First-principles data

Q: What does SevenNet-0 (machine-learned potential) give for LiOsAs2O6 in R3?
A: The c11 is 77.97 GPa, the c12 is 39.67 GPa, the c13 is 9.68 GPa, the c33 is 56.90 GPa and the c44 is -2.78 GPa.

Q: What does HSE06 give for TiNbSe₂Te₂ in P3m1 (remark: doubtful: it includes the strain energy of another functional's geometry)?
A: The formation energy is -0.9 eV atom⁻¹.

Task: estimate the MACE-MPA-0 (machine-learned potential) result for RuPdGe₂Si₂ in R-3m.
Answer: formation energy -0.2 eV atom⁻¹

Task: estimate the HSE12 result for IrGe in F-43m.
Answer: V/N 20 Å³/atom
As measured, IrGe (Pnma) has a volume of 15.37 Å³/atom (diffraction).